First-principles data

- orthorhombic BaSrZr₂O₆ [Amm2], under +3.38% shear between [100] and [010]: GGA-PBEsol electron effective mass 0.50 m₀
- trigonal Ti₂NbCu₃ [P3m1]: PET-OMat-S (machine-learned potential) volume 15 Å3/atom
- cubic NaMnH₃ [Pm3̄m], ε_biax = +1.5% in the (111) plane: HSE (remark: not the ground state) total magnetic moment per atom 0.0 μB/atom
- tetragonal Pt₆InSb [P4/mmm]: GGA-PBE ΔE_f -0.3 eV/atom
- PbS, atomically thin sheet: GGA-PBEsol CBM depth below vacuum 2.9 eV
- rhombohedral AgCrSe₂ [R3m]: CHGNet 0.3.0 (machine-learned potential) (remark: without LO-TO splitting) highest Γ-point phonon frequency 201 cm^-1 [experimental value: highest zone-centre phonon 263.7 cm⁻¹ (single crystal, in the basal plane, 14 K, infrared reflectivity)]
- orthorhombic La₂Ni₃Si₆ [Cmcm]: GGA-PBE total magnetic moment per atom 0.0 μB/atom
- HfTiGe2Si2 [F222], -1.6% biaxial strain in the (010) plane: GGA-PBE maximum distance from Ti to its first-shell neighbors 2.958 angstrom, (010) out-of-plane strain 0.486 %
- triphylite (LiFePO₄): GGA-PBE (remark: not the ground state) maximum distance from Fe to its first-shell neighbors 2.271 angstrom
- Al8Se5S3 [Pm], +1.6% biaxial strain in the (001) plane: PBE+D3 (remark: doubtful) electron effective mass 0.48 m₀
- hexagonal La₄P₂O₃ [P6̄m2]: MACE-MPA-0 (machine-learned potential) volume 22 Å3/atom
- W2GeSi3 [Aem2]: DFT-LDA ΔE_f -0.3 eV/atom
- rhombohedral CdCrSeTe [R3m]: GGA-PBE electronic density of states near the Fermi level (within about 0.2 eV) 0.491 states/eV per atom, average Fermi velocity 3.130 10⁵ m/s, spin polarization near the Fermi level 100 %, largest atomic spin magnetic moment 3.824 μ_B
- trigonal CsVMo₂O₈ [P3̄m1], at 2 GPa: GGA-PBEsol volumetric change -6.252 %
- trigonal AuBiS₂ [P3m1]: GGA-PBE electronic density of states near the Fermi level (within about 0.2 eV) 0.249 states/eV per atom, average Fermi velocity 4.180 10⁵ m/s
- trigonal TiWN [P31m]: GGA-PBE (remark: without LO-TO splitting) highest Γ-point phonon frequency 629 cm^-1